Computed values

YGe3 (yttrium germanide) (space group Cmcm), at 8 GPa | r²SCAN-L | DOS within ~0.2 eV of EF: 0.283 states/eV per atom
Na2Zn7Al intermetallic (space group P-4m2) | PBEsol | volume: 18.0 Å³ per atom
HfSb (hafnium antimonide) (space group Fm-3m) | BEEF-vdW | DOS within ~0.2 eV of EF: 0.607 states/eV per atom | average Fermi velocity: 6.680 10⁵ m/s
Mo3S5Se (space group R3) | TPSS (remark: doubtful: it includes the strain energy of another functional's geometry) | E_f: -0.63 eV/atom
CrB-type scandium monosilicide, +2% isotropic strain within the (100) plane | WC | volume: 18.2 Å³ per atom
W2NbS6 (tungsten niobium sulfide) (space group P-6m2) | r²SCAN+D3(BJ) | E_f: -1.07 eV/atom
TiSnPtS6 (titanium tin platinum sulfide) (space group R3), +2% isotropic strain within the (0001) plane | rev-vdW-DF2 (remark: doubtful: the cells may differ in a second way, such as a distortion that only some of them made, so their differences needn't come from the stated change) | energy relative to the unstrained structure: 6.635 meV/atom | average in-plane stress (tensile positive): 2.291 GPa
CaAuZn intermetallic (space group Pnma) | PET-OMAD-S (machine-learned potential) | E_f: -0.61 eV/atom
La4InGa3O12 (space group P-1) | rMS-RPBEl (remark: doubtful: it includes the strain energy of another functional's geometry) | E_f: -2.49 eV/atom
ordered Ga0.5Al0.5Se (space group P-6m2), -3% isotropic strain within the (0001) plane | MACE-MPA-0+D3(BJ) (machine-learned potential) | volume: 23.7 Å³ per atom
ZnCu2SiO4 (space group C2/m) | HSE06 | calculated direct gap Eg,dir: 3.123 eV
YScAu2Si2 (space group P3m1), at 4 GPa | r²SCAN | volume: 18.4 Å³ per atom
Zn3Mg3S5Se (space group P1), uniaxial strain ε = +2.4% along [100] | PET-OMAD-S (machine-learned potential) | volume: 21.5 Å³ per atom
Hf2NbSnS8 (hafnium niobium tin sulfide) (space group P2/m) | r²SCAN+D3(BJ) | unit cell dimension a: 5.863 Å | unit-cell edge length b: 3.560 Å | lattice parameter c: 12.52 Å | ρ: 5.241 g cm⁻³ | average distance from each atom to its closest neighbor: 2.508 Å | cell angle beta (conventional cell): 90.08 °
ScTiCu4In2 intermetallic (space group I4mm) | r²SCAN | E_f: -0.13 eV/atom
MoZrSeTe3 (space group P3m1), +0.75% shear strain between [11-20] and [0001] | rVV10 | DOS within ~0.4 eV of EF: 0.375 states/eV per atom | energy relative to the unstrained structure: 0.036 meV/atom | shearing stress: 0.053 GPa
ScCr2AlO6 (space group R3) | PBEsol | unit cell dimension a: 5.001 Å | lattice parameter c: 13.54 Å | ρ: 4.618 g cm⁻³ | average distance from each atom to its closest neighbor: 1.936 Å | min. Sc–1NN distance: 2.024 Å | longest Sc–neighbour distance in the first coordination sphere: 2.190 Å
CoSi (space group P213), on the lattice of VSi | r²SCAN | isotropic aggregate VP: 3.741 km/s | shear sound speed (polycrystalline): 3.047 km/s | Debye temperature (elastic): 407.1 K [measured: unstrained CoSi (B20, P213): Debye temperature = 625 K (from elastic constants)]
HfMnIr2 intermetallic (space group Fm-3m) | HSE06 | volume: 15.9 Å³ per atom
ZnLiAgGeTe4 (space group I-4) | HSE06 | calculated energy band gap: 0.85 eV
Ba2CaF6 (barium calcium fluoride) (space group I4/mmm) | r²SCAN (remark: doubtful) | harmonic average of the effective mass of holes over crystal directions: 6.823 m_0
C12H36Br2P4Tc (space group I-42m), at 2 GPa | r²SCAN+rVV10 | DOS within ~0.4 eV of EF: 0.051 states/eV per atom | spin polarization near the Fermi level: -99.05 % | highest spin magnetic moment among all atomic sites: 0.810 Bohr magnetons
Y4RuNi3 intermetallic (space group I4/mmm) | r²SCAN+rVV10 | DOS within ~0.4 eV of EF: 0.594 states/eV per atom
CdHgZn2Te4 (cadmium mercury zinc telluride) (space group Cm) | r²SCAN | volume: 31.9 Å³ per atom
Mg2Y6N (space group Fm-3m), -0.8% biaxial strain in the (001) plane | HSE06 | calculated energy band gap: 0.00 eV
SrMgAg2Au3 intermetallic (space group C2) | PBEsol (remark: without LO-TO splitting) | highest Γ-point phonon frequency: 280 cm-1
double perovskite strontium aluminum tantalate, uniaxial strain ε = +2% along [110] | PBEsol | volume: 11.9 Å³ per atom
YNa2SbTe4 (space group P2/m) | MACE-MPA-0 (machine-learned potential) | arithmetic mean of the Voigt and Reuss shear moduli: 15.33 GPa | modulus of elasticity (Hill average): 37.98 GPa | Poisson's ratio νH in the Hill approximation: 0.239 | isotropic aggregate VP: 3.013 km/s | shear sound speed (polycrystalline): 1.764 km/s | Debye temperature (elastic): 182.8 K
Fe3Ge (iron germanide) (space group Pm-3m), uniaxial strain ε = +1% along [001] | LDA | volume: 11.1 Å³ per atom [measured: unstrained Fe3Ge (P63/mmc): volume = 12.21 Å³/atom (diffraction)]
Ga6AsSb5 (space group Pmm2) | HSE06 | calculated energy band gap: 0.69 eV
C22H8S6 (space group P-1) | r²SCAN+D3(BJ) | minimum optical phonon frequency ω_min at the Γ point (imaginary modes negative): 25.42 cm-1
Cs2SI2Br4 (space group I4/mmm) | HSE06 | calculated direct gap Eg,dir: 2.261 eV